Calculated properties

Calculations on Sr3Al3Si2SbO14 (P321) with rSCAN yield a calculated lowest direct bandgap of 4.910 eV.
With PET-MAD-S 1.6 (machine-learned potential), we obtain for Ta3Hg (Pm-3n) (remark: without LO-TO splitting) a top zone-centre optical mode of 216 cm⁻¹.
With BLYP, we obtain for a 2D sheet of TiSn2Se6 a VBM depth below vacuum of 5.50 eV.
Calculations on V7Mo2 (C2/m) (+2.25% biaxial strain in the (100) plane) with r2SCAN yield a cell parameter a of 9.356 Å, a length of lattice vector b of 3.097 Å, a c lattice constant of 9.276 Å, a ρ_calc of 7.168 g/cc, a mean nearest-neighbour distance of 2.608 Å and a shortest center-to-vertex distance in the Mo coordination polyhedron of 2.595 Å.
Calculations on TiNi6Si (P4/mmm) with BLYP yield an E_f of -0.38 eV atom⁻¹.
Calculations on KOsF6 (R-3) with LDA (remark: doubtful) yield a directionally averaged hole effective mass (harmonic mean) of 6.294 m₀.
Calculations on Zr2N2Te (Immm) with mBJ (remark: doubtful) yield an electron effective mass of 0.44 m₀.
With r2SCAN+SOC, we obtain for Zr2SiC (P63/mmc) an E_f of -0.87 eV atom⁻¹.
With r2SCAN, we obtain for Co3Ga2B2 (Cmmm) a DOS within ~0.2 eV of EF of 0.611 states/eV per atom, a Voigt–Reuss–Hill shear modulus of 72.14 GPa, a Young's modulus (Voigt–Reuss–Hill average) of 193.0 GPa, a Poisson's ratio (Hill) of 0.338, a longitudinal wave velocity of the polycrystalline aggregate of 5.980 km s⁻¹ and a S-wave velocity of the polycrystalline material of 2.959 km s⁻¹.
Calculations on Mg3Cd2ZnS6 (P-4m2) with HSE06 yield an electron effective mass of 0.23 m₀.
Calculations on CrPt5 (P4/mmm) (+1% (001) biaxial strain) with vdW-DF2 yield a DOS within ~0.2 eV of EF of 1.606 states/eV per atom and a spin polarisation in the vicinity of the Fermi level of 19.86 %.
Calculations on TaPtS2Se2 (Pm) with OFR2 yield a DOS within ~0.2 eV of EF of 0.530 states/eV per atom.
With MACE-MPA-0 (machine-learned potential), we obtain for Li2InAsI6 (R-3) a lowest zone-center optical phonon frequency (negative if imaginary) of 31.85 cm⁻¹.
Measurements on Co2C (Pnnm) find a volume of 9.38 Å³/atom (diffraction). With PBEsol, we obtain for Co2C (Pnnm) a mean atomic volume of 8.9 Å³/atom.
In the lab, unstrained Bi2GeO5 (Cmc21) shows a volume of 14.46 Å³/atom (diffraction). With MACE-MPA-0 (machine-learned potential), we obtain for Bi2GeO5 (Cmc21) (+1.5% (001) biaxial strain) a mean atomic volume of 15.6 Å³/atom.
Experiment gives ZrSiO4 (I41/amd) a volume of 10.95 Å³/atom (diffraction). With LDA, we obtain for ZrSiO4 (R-3m) a mean atomic volume of 9.2 Å³/atom.
As measured, C4H4O2 (P21) at ambient pressure has a volume of 10.77 Å³/atom (262 K, diffraction). With rVV10, we obtain for C4H4O2 (P21) (at p = 0.5 GPa) a mean atomic volume of 9.5 Å³/atom.
With r2SCAN, we obtain for ordered W0.75Mo0.25O3 (Pmm2) (at p = 12 GPa) a calculated lowest direct bandgap of 0.726 eV.
With r2SCAN, we obtain for Fe6In2SnSb (P-6m2) (spins alternating (11-20) planes) a net spin moment of 0.00 Bohr magnetons per atom.
Calculations on Rb2AuRhF6 (Fm-3m) with PBEsol+DMFT yield a calculated E_gap of 1.48 eV.
With r2SCAN, we obtain for Ba2AlSnP (P21/m) a mean atomic volume of 35.4 Å³/atom.
With r2SCAN, we obtain for MgNa2SnTe4 (I-4) (remark: doubtful: it relaxed to a cell whose proportions differ from the given one's by over 8%) a directionally averaged hole effective mass (harmonic mean) of 0.537 m₀, a Voigt–Reuss–Hill shear modulus of 5.33 GPa, a Young's modulus (Voigt–Reuss–Hill average) of 14.60 GPa, an elastic stiffness coefficient c11 of 36.11 GPa and an elastic stiffness coefficient c12 of 18.38 GPa.
Calculations on Sr2Cu2Al (R-3m) (-1.2% (0001) biaxial strain) with LDA yield a DOS within ~0.2 eV of EF of 0.665 states/eV per atom.
Calculations on RhInCu2 (Pmm2) with r2SCAN+SOC yield a DOS within ~0.2 eV of EF of 0.427 states/eV per atom.
Calculations on U2Zr (P6/mmm) with PBEsol yield an elastic-constant Debye temperature TD of 278.9 K.
With PET-OMAD-S (machine-learned potential), we obtain for ScTaBi (I4/mmm) a mean atomic volume of 21.6 Å³/atom.
With PET-OMat-S (machine-learned potential), we obtain for LiLuNiSn (F-43m) a Voigt–Reuss–Hill shear modulus of 59.39 GPa, a Young's modulus (Voigt–Reuss–Hill average) of 144.9 GPa, an elastic stiffness coefficient c11 of 150.1 GPa, an elastic stiffness coefficient c12 of 54.42 GPa, an elastic stiffness coefficient c44 of 68.61 GPa and a Poisson's ratio (Hill) of 0.220.
With rVV10, we obtain for AsSI (P-1) a calculated E_gap of 1.36 eV.
With r2SCAN, we obtain for NbNiSi (Imma) a DOS within ~0.2 eV of EF of 0.640 states/eV per atom.
Calculations on Hf4SnS9Te (P3m1) with rev-vdW-DF2 yield a DOS within ~0.4 eV of EF of 0.156 states/eV per atom.
Calculations on ordered MgS0.25Se0.5Te0.25 (R3m) with PET-MAD-S 1.6 (machine-learned potential) yield an elastic stiffness coefficient c44 of 15.44 GPa, a Poisson's ratio (Hill) of 0.329, a longitudinal wave velocity of the polycrystalline aggregate of 4.674 km s⁻¹, a S-wave velocity of the polycrystalline material of 2.359 km s⁻¹ and an elastic-constant Debye temperature TD of 262.3 K.
With SCAN+rVV10, we obtain for B6As5Sb (Cm) (+2% (001) biaxial strain) a directionally averaged hole effective mass (harmonic mean) of 0.228 m₀.